Formula, Symmetry, Case, Method, Remark, Result, lab value
Tl4F3Br, #47, -, r²SCAN, -, formation energy per atom -1.56 eV/atom, -
C8H26Al2N4, #2, at 4.5 GPa, r2SCAN+D3(BJ), -, longest Al–neighbour distance in the first coordination sphere 1.571 Å; volumetric strain -18.72 %, -
Cu3RuMg4, #123, -, SevenNet-0 (machine-learned potential), -, single-crystal elastic constant C44 45.24 GPa; Poisson's ratio (Voigt–Reuss–Hill average) 0.368; longitudinal acoustic velocity (polycrystalline average) 4.835 km/s; isotropic aggregate VS 2.211 km/s; Debye characteristic temperature from elastic data 298.1 K, -
Ba2GeO4 (barium orthogermanate), #40, -, PBEsol+D3(BJ), doubtful: it includes the strain energy of another functional's geometry, formation energy per atom -2.53 eV/atom, -
ZrCaSeO6, #149, -, r²SCAN, -, computed lowest direct bandgap 2.721 eV, -
CuCoAgIr, #156, -, PBEsol, -, net spin moment 0.55 μ_B/atom, -
SnZnCu2S3Se, #9, ε_biax = +2% in the (001) plane, PBEsol, -, average volume per atom 20.7 Å³ per atom, -
NbTaAl2O8, #8, -, PBEsol, -, average volume per atom 11.8 Å³ per atom, -
lacunar spinel GaNb4S8, -, at 8 GPa, PBEsol, -, average DOS within approximately ±0.4 eV of the Fermi level 0.450 states/eV per atom, -
CrAs2 (chromium diarsenide), #194, -, PET-OMat-S (machine-learned potential), -, lowest optical phonon frequency at Γ (imaginary shown as negative) 52.70 1/cm, -
Zn2Au2Pb3P4, #164, -, OFR2, -, average DOS within approximately ±0.4 eV of the Fermi level 0.197 states/eV per atom, -
InSiO3, #162, -3% axial strain along [1-100] at fixed cross-section, mBJ, -, orientationally averaged effective hole mass (harmonic average) 1.240 m0, -
NiPS3 (nickel thiophosphate), #12, "ε_[100] = +3%, uniaxial", rev-vdW-DF2, -, maximum spin magnetic moment on a single atom 1.050 μ_B; energy relative to the unstrained structure 6.249 meV atom⁻¹; uniaxial stress (tension positive) 3.736 GPa, "unstrained NiPS3 (monoclinic layered honeycomb, C2/m): ordered moment 1.05 μB (for Ni, quoted from earlier experiment)"
WZrCSi, #160, -, RPA@r2SCAN, -, formation energy per atom -0.32 eV/atom, -
TaW7, P4/mmm, +2% biaxial strain in the (100) plane, PBEsol, -, average DOS within approximately ±0.2 eV of the Fermi level 0.383 states/eV per atom; energy relative to the unstrained structure 20.06 meV atom⁻¹; ⟨σ∥⟩ (tension positive) 9.713 GPa, -
AlCo4Ti5, #123, -, PET-OMat-S (machine-learned potential), -, average volume per atom 13.9 Å³ per atom, -
Bi5SiS4, I4/m, -, PET-OMAD-S (machine-learned potential), -, average volume per atom 25.1 Å³ per atom, -
NbTe4, P4/mcc, +2.25% uniaxial strain along [001], r²SCAN, -, average volume per atom 30.7 Å³ per atom, unstrained NbTe4 (P4/mcc): volume 28.88 Å³/atom (diffraction)
HgCdS2, #33, "+1.5% (001) biaxial strain, out-of-plane dimension fixed", HSE06, -, electron effective mass m* 0.11 m0, -
Ca2Sr2Sb2Se, #139, at 1 GPa, HSE06, -, computed lowest direct bandgap 1.645 eV, -
LaIrCoSi2, I-4m2, -, PBEsol, -, computed energy band gap 0.00 eV, -
Ga3InLa4O12, #2, -, r²SCAN, -, K0 170 GPa, -
In2Zn2S5, #160, "-2.25% (11-20) biaxial strain, out-of-plane dimension fixed", SevenNet-l3i5+D3(BJ) (machine-learned potential), -, energy relative to the unstrained structure 9.666 meV atom⁻¹; ⟨σ∥⟩ (tension positive) -3.348 GPa, -
NiCoSi2, #26, ε_biax = +1% in the (001) plane, r²SCAN, -, average DOS within approximately ±0.2 eV of the Fermi level 0.311 states/eV per atom; energy relative to the unstrained structure 2.144 meV atom⁻¹; ⟨σ∥⟩ (tension positive) 2.809 GPa, -
orthorhombic ZnGeN2, Pna21, +1% uniaxial strain along [001], r²SCAN, -, orientationally averaged effective hole mass (harmonic average) 0.535 m0; energy relative to the unstrained structure 1.238 meV atom⁻¹; uniaxial stress (tension positive) 3.304 GPa, -
ZnAuAg3, Cm, Cm order with 56% unlike pairs, PBEsol, -, average DOS within approximately ±0.4 eV of the Fermi level 0.270 states/eV per atom; energy measured from that of the Cm ordering with an unlike-pair fraction of 100% 11.12 meV atom⁻¹, -
GaAlMn2, #123, -, HSE06, doubtful; without LO-TO splitting, maximum zone-center phonon frequency (no LO-TO splitting) 273 1/cm, -
InRhFeHf, #216, lattice parameters set to HfFeRhAl values, SCAN, -, average DOS within approximately ±0.2 eV of the Fermi level 0.122 states/eV per atom; maximum spin magnetic moment on a single atom 0.246 μ_B, -
As2TeSeBr2, #6, -, rVV10, -, average volume per atom 28.7 Å³ per atom, -
Pt3S2Te2Se2, -, "sheet, -1% biaxial strain in its plane", PBE0@PBE, -, computed lowest direct bandgap 1.895 eV, -
PtSe5SF2, #1, -, evGW@r2SCAN, -, computed lowest direct bandgap 2.278 eV, -
Be3Pb3S2Se4, #8, -, r2SCANh, -, computed energy band gap 1.70 eV, -